Calculated properties

At the DFT-HSE06 level, LiBaCaCuO4 (space group Pmmm, #47) (1/1 SL) shows a volume of 13 Å3/atom. According to HISS, CsCl-type NiMn has a volume of 13 Å3/atom. When NiMn (Pm-3m) is measured, the volume is 13.23 Å³/atom (diffraction). According to DFT-r2SCAN, Sr2Au3Al4As (space group P-4m2, #115) has a volume of 21 Å3/atom. At the PET-OMat-S (machine-learned potential) level, HfZrZnN (space group Amm2, #38) (1/1 SL) shows a volume of 15 Å3/atom. According to HISS, Ni4In3Sn3 (space group P2/c, #13) (2/2 SL) has a volume of 17 Å3/atom. According to optB88-vdW, CaYSe2 (space group P4/mmm, #123) has a volume of 25 Å3/atom. At the DFT-HSE06 level, Cu3In (space group I4/mmm) shows a volume of 14 Å3/atom. According to PET-MAD-S 1.6 (machine-learned potential), Mo6AlPt (space group P-4m2, #115) (2/2 SL) has a volume of 15 Å3/atom.